N4 Ti2 V1 Zr1 (P4/mmm) by r2SCAN meta-GGA -> V/N 10.1 A^3/atom
zinc-blende AlAs (F-43m) by DFT (PBEsol) -> V/N 22.9 A^3/atom [observed: volume = 22.67 Å³/atom (diffraction)]
rock-salt tantalum carbide, P = 7.5 GPa by TPSS -> V/N 10.9 A^3/atom [observed: TaC (Fm-3m) at ambient pressure: volume = 11.04 Å³/atom (diffraction)]
hcp magnesium, +4.5% (101̄0) biaxial strain by r2SCAN meta-GGA -> V/N 23.8 A^3/atom [observed: unstrained Mg (P63/mmc): volume = 23.79 Å³/atom (diffraction)]
ScAlN2 (P3m1), +2.4% biaxial strain in the (0001) plane by SevenNet-l3i5 (machine-learned potential) -> V/N 12.7 A^3/atom
Ti₂CS MAX phase, P = 2.5 GPa by DFT-LDA -> V/N 11.7 A^3/atom [observed: Ti2CS (P63/mmc) at ambient pressure: volume = 12.49 Å³/atom (diffraction)]
Na8 O3 S1 (Pm3̄m) by PET-OMAD-S (machine-learned potential) -> V/N 16.3 A^3/atom
Cs2AgSbCl6 double perovskite (Fm-3m), +3.6% biaxial strain in the (111) plane by CHGNet 0.3.0 (machine-learned potential) -> V/N 32.6 A^3/atom [observed: unstrained Cs2AgSbCl6 (Fm-3m): volume = 30.32 Å³/atom (213 K, diffraction)]
wurtzite magnesium selenide (P6₃mc) by DFT (PBEsol) -> V/N 26.1 A^3/atom
L1₁-ordered PtCu, [0001] axis strained uniaxially by +4.5% by DFT-LDA -> V/N 13.4 A^3/atom
rock-salt yttrium monosulfide, -0.8% (001) biaxial strain by DFT (PBEsol) -> V/N 20.0 A^3/atom [observed: unstrained YS (Fm-3m): volume = 20.65 Å³/atom (diffraction)]
C15 ZrMo₂ (Fd3̄m), P = 2.5 GPa by PET-OMAD-S (machine-learned potential) -> V/N 17.5 A^3/atom [observed: ZrMo2 (Fd-3m) at ambient pressure: volume = 18.15 Å³/atom (diffraction)]
Nb2 Ta1 W1 (Fm3̄m) by PET-MAD-S 1.6 (machine-learned potential) -> V/N 17.5 A^3/atom
hcp hafnium, P = 4.5 GPa by DFT (PBEsol) -> V/N 20.8 A^3/atom [observed: Hf (P63/mmc) at ambient pressure: volume = 22.38 Å³/atom (diffraction)]
B2 SiOs by r2SCAN meta-GGA -> V/N 12.7 A^3/atom [observed: SiOs (P213): volume = 13.22 Å³/atom (diffraction)]
CuTiS2 (P-3m1) by PET-MAD-S 1.6 (machine-learned potential) -> V/N 15.3 A^3/atom
Ag1 Al2 Cu1 (P3m1) by optB88-vdW -> V/N 15.6 A^3/atom
ordered Sc₀.₅In₀.₅N (P3m1), -2% (0001) biaxial strain by PET-MAD-S 1.6 (machine-learned potential) -> V/N 14.8 A^3/atom
Ga1 H1 Si1 Sr1 (P3m1) by DFT (PBEsol) -> V/N 18.0 A^3/atom [observed: volume = 19.00 Å³/atom (diffraction)]
ordered LiI₀.₇₅Cl₀.₂₅ (Pm3̄m) by DFT (PBE) -> V/N 25.1 A^3/atom
diamond cubic Si (Fd-3m) by DFT (PBEsol) -> V/N 20.0 A^3/atom [observed: volume = 20.02 Å³/atom (298 K, diffraction)]
brucite MgH₂O₂ by DFT-LDA -> V/N 7.3 A^3/atom [observed: volume = 8.20 Å³/atom (diffraction)]
AlSb (F-43m), +3% uniaxial strain along [001] by PBEsol+SOC -> V/N 29.7 A^3/atom [observed: unstrained AlSb (F-43m): volume = 28.86 Å³/atom (diffraction)]
KBa3 (Fm-3m) by optB88-vdW -> V/N 64.3 A^3/atom
griceite (lithium fluoride) by LAK -> V/N 7.9 A^3/atom [observed: volume = 8.17 Å³/atom (diffraction)]
β-lithium aluminide (Fd3̄m) by r2SCAN meta-GGA -> V/N 15.9 A^3/atom
Cu1 Mo1 (P4/mmm) by vdW-DF-cx -> V/N 13.5 A^3/atom
Al1 H1 Si1 Sr1 (P3m1), -1.5% (0001) biaxial strain by PET-OMat-S (machine-learned potential) -> V/N 18.8 A^3/atom
face-centered cubic platinum by DFT (PBE) -> V/N 15.6 A^3/atom [observed: volume = 15.09 Å³/atom (diffraction)]
rock-salt PbSe (Fm-3m), -1% biaxial strain in the (111) plane by DFT (PBE) -> V/N 29.7 A^3/atom [observed: unstrained PbSe (Fm-3m): volume = 28.71 Å³/atom (diffraction)]
fcc iridium by RPBE -> V/N 14.7 A^3/atom [observed: volume = 14.15 Å³/atom (diffraction)]
L12 TiPd₃ by DFT (PBE) -> V/N 15.1 A^3/atom [observed: volume = 13.94 Å³/atom (diffraction)]